DFT results

formula	symmetry	system	theory	remark	result	experimental value
O₈Sr₆Ti	Fm3̄m, No. 225	-	r²SCAN	-	single-axis rms displacement u_rms (Sr, 298 K) 0.081 angstrom; single-axis rms displacement u_rms (Ti, 298 K) 0.069 angstrom; single-axis rms displacement u_rms (O, 298 K) 0.082 angstrom	-
N₃PSi	P2₁, No. 4	holes	HSE06 with spin–orbit coupling	-	maximum PF/τ at 300 K 18 ×10¹⁰ W/(m K² s); maximum PF/τ at 600 K 41 ×10¹⁰ W/(m K² s); maximum PF/τ at 900 K 56 ×10¹⁰ W/(m K² s)	-
stannite-type Cu₂GeS₄Zn	-	-	r²SCAN	-	single-axis rms displacement u_rms (Cu, 0 K) 0.052 angstrom; single-axis rms displacement u_rms (Zn, 0 K) 0.048 angstrom; single-axis rms displacement u_rms (Ge, 0 K) 0.040 angstrom; single-axis rms displacement u_rms (S, 0 K) 0.049 angstrom	-
Mg3BiSb	P3m1	-	r²SCAN+rVV10	-	constant-volume specific heat (Cv, 298 K) 0.294 J/g·K	-
Ag₂CuO₄P	P1, No. 1	-	r²SCAN	signs depend on the cell's orientation	piezoelectric charge coefficient d31 -7.0 pC/N; piezoelectric charge coefficient d32 6.7 pC/N; piezoelectric charge coefficient d33 2.6 pC/N; piezoelectric charge coefficient d34 12.3 pC/N; piezoelectric charge coefficient d35 -2.1 pC/N; piezoelectric charge coefficient d36 -12.7 pC/N	-
6H-Ba₃Cr₂MoO₉	-	-	r²SCAN+U	-	average volume per atom 13 A^3/atom	-
BLiS₃Sr	Pnma, No. 62	holes	HSE06 with spin–orbit coupling	-	S (600 K, doping 1e+18 cm⁻³) 750 μV/K; S (600 K, doping 1e+19 cm⁻³) 552 μV/K; S (600 K, doping 1e+20 cm⁻³) 354 μV/K; S (600 K, doping 1e+21 cm⁻³) 161 μV/K	-
As₂Ta	C2/m, No. 12	-	HSE06 with spin–orbit coupling	-	σ/τ (undoped, 300 K) 7.6 ×10¹⁸ per Ω m s; σ/τ (undoped, 600 K) 14 ×10¹⁸ per Ω m s; σ/τ (undoped, 900 K) 22 ×10¹⁸ per Ω m s	-
CuMg2InS4	I-42m	-	r²SCAN	-	Kurtz–Perry effective second-harmonic generation coefficient dKP 4.19 pm/V; largest nonlinear optical coefficient d with fundamental and second harmonic polarised in the same direction 5.72 pm/V; nonlinear optical Miller delta δM 0.048 pm/V	-
C5H11MnNO6	Cc	-	r²SCAN+U+rVV10 and HSE06	-	highest polar longitudinal optical phonon frequency 3168 cm^-1	-
Cd₂MgS₃	Cmc2₁, No. 36	-	r²SCAN	-	second-order elastic constant C44 16.1 GPa; second-order elastic constant C55 16.0 GPa; second-order elastic constant C66 17.5 GPa	-
As₂Mg₂Sr	P3̄m1, No. 164	temperature: 600 K	r²SCAN+rVV10	-	phonon frequency below which 50% of the heat is carried 74 cm^-1; phonon frequency below which 90% of the heat is carried 123 cm^-1	-
Al₁₀O₁₆Zn	R3m, No. 160	-	r²SCAN	-	average volume per atom 9 A^3/atom	-
GeHgSe	P3m1, No. 156	holes	HSE06 with spin–orbit coupling	-	S (900 K, doping 1e+18 cm⁻³) -46 μV/K; S (900 K, doping 1e+19 cm⁻³) 8 μV/K; S (900 K, doping 1e+20 cm⁻³) 165 μV/K; S (900 K, doping 1e+21 cm⁻³) 57 μV/K	-
MoSe₂Te₄W₂	P3m1, No. 156	-	r²SCAN+rVV10 and r²SCAN	-	frequency of the strongest IR mode 242 cm^-1; intensity of the strongest infrared line 286 km/mol; total IR intensity 452 km/mol; highest polar longitudinal optical phonon frequency 296 cm^-1	-
N₄SiSnZn₂	Pmn2₁, No. 31	temperature: 300 K	r²SCAN	-	lattice thermal conductivity along the a axis 40 W/(m·K); κph ∥ b 32 W/(m·K); lattice thermal conductivity κl in the c direction 41 W/(m·K)	-
MgIn2Se4	R-3m	at 600 K	r²SCAN+rVV10	-	median phonon group velocity (heat-carrying modes, κ_max direction) 1.5 km s⁻¹; median relaxation time τ of the heat carriers in the direction of maximum thermal conductivity 10 ps	-
PtSi₂	Pnnm, No. 58	-	r²SCAN	-	Tc (μ* = 0.10) 0.90 K; Tc (μ* = 0.16) 0.15 K	-
NiO₈P₂V	P2₁/m, No. 11	temperature: 600 K	r²SCAN+U	-	median free path ℓ of the phonons that carry heat 24 nm; median group speed of heat-conducting phonon modes 3.6 km s⁻¹; median lifetime of heat-carrying phonons 6.4 ps	-
InS	I4/mmm	-	r²SCAN	has imaginary modes; without LO-TO splitting	highest Γ-point phonon frequency 301 cm^-1	InS (Pnnm): highest zone-centre phonon 317.6 cm⁻¹ (single crystal, 300 K, Raman scattering)
weberite-type Ag2NiCrF7	Imma	-	r²SCAN+U	-	vibrational free energy at 50 K 46 meV/atom; vibrational free energy at 100 K 43 meV/atom; vibrational free energy at 200 K 27 meV/atom; vibrational free energy at 298 K 3 meV/atom; vibrational free energy at 600 K -113 meV/atom; vibrational free energy at 1000 K -323 meV/atom	-
TlYCdCl6	P-31c	-	r²SCAN+rVV10	has imaginary modes; without LO-TO splitting	highest Γ-point phonon frequency 292 cm^-1	-
LaO₃Tm	Pnma, No. 62	-	r²SCAN	-	highest phonon frequency ω_max 636 cm^-1; phonon band centre 275 cm^-1; Debye temperature from the mean phonon frequency 528 K; largest phonon band gap 54 cm^-1; ZPE 51.2 meV/atom; constant-volume specific heat (Cv, 298 K) 0.294 J/g·K	-
B₆O	R3̄m, No. 166	holes	HSE06 with spin–orbit coupling	-	S (300 K, doping 1e+18 cm⁻³) 489 μV/K; S (300 K, doping 1e+19 cm⁻³) 301 μV/K; S (300 K, doping 1e+20 cm⁻³) 149 μV/K; S (300 K, doping 1e+21 cm⁻³) 46 μV/K	-